Calculated properties

HfTi2S3 [P-62c] | PET-OMAD-S (machine-learned potential) | average volume per atom: 15.2 Å^3/atom
Pb$_5$SSe$_3$Te [I4mm] | r2SCAN | average volume per atom: 30.4 Å^3/atom
kesterite Cu$_2$ZnGeTe$_4$, -1% biaxial strain in the (001) plane | HSE06 | average volume per atom: 27.3 Å^3/atom
FeB [Cmcm] | PET-OMat-S (machine-learned potential) | average volume per atom: 8.0 Å^3/atom [lab value: FeB (Pnma): volume = 8.23 Å³/atom (300 K, diffraction)]
TiO$_3$ [P6$_3$/mmc] | r2SCAN | average volume per atom: 13.9 Å^3/atom
Cd$_5$HgS$_6$ [P3m1] | r2SCAN | average volume per atom: 25.5 Å^3/atom
yttrium oxytelluride [I4/mmm], -1.6% biaxial strain in the (110) plane | PET-OMAD-S (machine-learned potential) | average volume per atom: 17.8 Å^3/atom
Pb$_2$Sb$_2$O$_4$BrCl [Amm2] | LDA | average volume per atom: 18.3 Å^3/atom
ScAgIn [Pm] | r2SCAN | average volume per atom: 20.9 Å^3/atom
Sb2S2Te [C2/m] | rev-vdW-DF2 | average volume per atom: 27.6 Å^3/atom
Li$_2$AgSn [Fm$\bar{3}$m] | r²SCAN-L | average volume per atom: 17.2 Å^3/atom [lab value: volume = 17.68 Å³/atom (diffraction)]
Zr$_2$AlC [R$\bar{3}$m] | vdW-DF3-opt1 | average volume per atom: 17.0 Å^3/atom